Computed values

## rhombohedral Nb6C3N [R3], point defect Vac_Nb⁰ (site 1 of 2), 40-atom cell
r²SCAN results
average DOS within approximately ±0.4 eV of the Fermi level: 0.431 states/eV per atom

## CaPd4Al6 [P-6m2], Ni substituting for Pd (9-fold site), 1 in 12
GGA-PBEsol results
average DOS within approximately ±0.4 eV of the Fermi level: 0.357 states/eV per atom

## monoclinic Hf2Ti2SnS10 [C2/m]
r2SCAN+D3(BJ) results
E_f: -1.48 eV/atom

## V3S2, Ti substituting for V (13-fold site) in a sheet, 6.67% Ti
MS-PBEl results
average DOS within approximately ±0.4 eV of the Fermi level: 0.681 states/eV per atom

## monoclinic Mo2WMn6Si3 [C2/m]
r²SCAN results
density: 9.191 g/cm^3
average nearest-neighbor distance: 2.489 Å
a-axis lattice constant: 8.185 Å
lattice parameter b: 5.684 Å
unit-cell parameter c: 6.400 Å
lattice parameter β (conventional cell): 106.6 degrees

## trigonal AuAg [P-3m1]
r²SCAN results
E_f: -0.03 eV/atom
experiment: Ag0.5Au0.5 (alloy, Fm-3m): formation enthalpy = -0.95 kcal/mol (solid solution)

## rhombohedral La2PtPd [R-3m], (11-20) facet, 8.4 Å film
HISS results
work function Φ: 3.25 eV

## CaCu4P2 [R-3m], Co substituting for Cu (6-fold site), 1 in 16
HSE results
substitution energy: 1.17 eV

## orthorhombic molybdenum borocarbide [Cmcm], point defect N_C, 1 in 8
GGA-PBEsol results
average DOS within approximately ±0.4 eV of the Fermi level: 0.385 states/eV per atom

## monoclinic ordered Ba0.5Sr0.25Ca0.25S [P2/m], point defect As_S (next to 3 Ba, 1 Ca and 2 Sr), 1 in 16
BEEF-vdW results
total spin moment per cell: 0.994 μB

## tetragonal ordered BeSn0.5Ge0.5As2 [I-4], point defect Ga_Ge, 1 in 4
SCAN+rVV10 results
calculated widest gap in the density of states around EF: 0.743 eV
calculated energy separation between the highest filled and lowest empty states: 0.000 eV

## orthorhombic Fe7Co [Fmmm], (110) facet, 5.9 Å film
r²SCAN results
remark: doubtful
surface energy: 2.49 J m-2

## trigonal Ba5Nb4O15 [P-3m1], point defect Ni_Nb (3-fold site), 1 in 4
r²SCAN results
total spin moment per cell: 1 μB
maximum atom-resolved spin moment: 0.323 μB

## La2Cu3Pd3Al [P1]
GGA-PBEsol results
remark: doubtful: the cell and its end members may not have kept one structure
mixing enthalpy with respect to P-3m1 La2Pd6Al and P-3m1 La2Cu6Al: -2.396 meV/atom

## rhombohedral BaMoF6 [R-3m], (11-20) facet, 7.5 Å film
HISS results
magnetic moment per atom: 0.25 μB/atom

## monoclinic NbTi3O8 [C2/m], point defect Hf_Ti (site 1 of 2), 1 in 12
r2SCAN+D3(BJ)-ATM results
substitution energy: -1.02 eV

## Sc5AuAl4 [P4/mmm], (110) surface, 9.5 Å film
r²SCAN results
average nearest-neighbor distance: 2.885 Å
film thickness measured between the outermost atomic centers: 7.728 Å
shortest interatomic distance: 2.791 Å

## tetragonal Fe3Co5 [P4mm]
r²SCAN results
a-axis lattice constant: 2.818 Å
unit-cell parameter c: 11.36 Å

## tetragonal Co3PdNi3 [I4mm], (100) facet, 5.0 Å film
WC results
average DOS within approximately ±0.2 eV of the Fermi level: 1.401 states/eV per atom
spin polarization ratio near the Fermi energy: -78.60 %
maximum atom-resolved spin moment: 1.933 μB

## tetragonal Ti3MoRu2 [P4/mmm], point defect Fe_Ru, 1 in 8
GGA-PBEsol results
substitution energy: 0.76 eV

## orthorhombic ordered Cd0.5Hg0.5Se0.25Te0.75 [Pmm2], point defect Vac_Te⁰ (site 2 of 2), 32-atom cell, from the pure elements
HSE results
ΔEf: 2.19 eV

## hexagonal Ru5Ni3 [P-6m2], (11-20) facet, 4.0 Å film
r²SCAN results
work function Φ: 4.42 eV

## orthorhombic Zr2N2O [Immm], under +3% of biaxial strain in the (100) plane (on the ordered crystal's own axes)
GGA-PBEsol results
a-axis lattice constant: 3.831 Å
lattice parameter b: 4.112 Å
unit-cell parameter c: 11.35 Å

## tetragonal La2Au4CuGa3 [P-4m2], point defect Co_Au (site 2 of 3), 1 in 16
r²SCAN results
average DOS within approximately ±0.4 eV of the Fermi level: 0.539 states/eV per atom
spin polarization ratio near the Fermi energy: -1.21 %
total spin moment per cell: 1.271 μB

## tetragonal Mn5Fe2Ni3 [P4/mmm], (110) facet, 6.0 Å film
GGA-PBEsol results
remark: doubtful
magnetic moment per atom: 1.57 μB/atom

## hexagonal trinickel aluminide [P63/mmc], point defect Vac_Al⁰, 24-atom cell, Ni-rich
SevenNet-l3i5 (machine-learned potential) results
ΔEf: 1.65 eV

## triclinic Sc8TiC6 [P1], close pair
GGA-PBEsol results
remark: doubtful: the cell, or its vacuum, may be too small for this result
pair interaction energy (negative = attractive): -0.043 eV

## rhombohedral strontium titanate [R-3c]
mBJ results
calculated widest gap in the density of states around EF: 2.915 eV
calculated energy separation between the highest filled and lowest empty states: 2.915 eV
experiment: SrTiO3 (Pm-3m): band gap = 3.1 eV (powder, diffuse reflectance)

## TiNbFe4 [P-3m1], (10-10) surface, 12.1 Å film
GGA-PBEsol results
remark: doubtful
average DOS within approximately ±0.2 eV of the Fermi level: 1.261 states/eV per atom
spin polarization ratio near the Fermi energy: -12.33 %
maximum atom-resolved spin moment: 2.129 μB

## monoclinic MgV2P2O10 [C2/m], point defect P_i⁰, 30-atom cell, from the pure elements
GGA-PBEsol results
ΔEf: 1.85 eV

## trigonal Cd4Zn2S5Te [P3m1], point defect Cd_Zn⁰ (next to 4 S), 36-atom cell
r²SCAN results
average nearest-neighbor outward relaxation at the defect site: 0.156 Å
largest displacement of a host atom: 0.160 Å

## ZrAsS [Immm], (100) surface, 8.9 Å film
r²SCAN results
average DOS within approximately ±0.2 eV of the Fermi level: 0.118 states/eV per atom